DFT results

crystal, space group, case, theory, result, experimental value
WO2Cl2, Pmc21, "sheet, 2 layers", HSE06@PBE, computed band gap 3.29 eV, bulk WO2Cl2 (Cc): band gap 2.8 eV (UV-vis diffuse reflectance)
In2SSe, Pmn2_1, "(100) surface, 6.0 Å film", PBEsol+D3, computed minimum vertical band gap 0.700 eV, -
Mo2NbO8Ta, Cmm2, -, DFT-PBE, mean atomic volume 11.6 Å³/atom, -
Th3Y, Pm-3m, "Hf_Th, 1 in 24", DFT-PBEsol, N(E) within ~0.4 eV of EF 1.561 states/eV per atom, -
monoclinic HfO2, -, "(001) surface, 10.6 Å film", DFT-PBEsol, ionization potential 7.22 eV, -
face-centered cubic Ag, -, "(001) surface, 4.1 Å film", DFT-PBE, N(E) within ~0.2 eV of EF 0.317 states/eV per atom, -
SnGeSe2, P21/m, "sheet, 2 layers", SCAN, ionization potential 4.90 eV, -
ScNb2VB4, Amm2, "Ta substituting for V, 1 in 4", DFT-PBE, N(E) within ~0.4 eV of EF 0.439 states/eV per atom, -
Hg2SiO4, Fddd, "sheet, 1 layer", DFT (LDA), E_vac − E_CBM 4.00 eV, -
WMoS4, P-6m2, -, DFT (LDA), computed maximum gap around the Fermi energy 0.889 eV; computed energy separation between the highest filled and lowest empty states 0.889 eV, "WMoS4 (alloy, P63/mmc): band gap 1.4 eV (photoluminescence at ambient conditions)"
CaF4Sr, R-3m, "(11-20) surface, 7.9 Å film", PW91, ionization potential 6.72 eV, -
Sb2SeTe2, R3m, -, PBE+D3(BJ), formation energy from the elements -0.16 eV/atom, -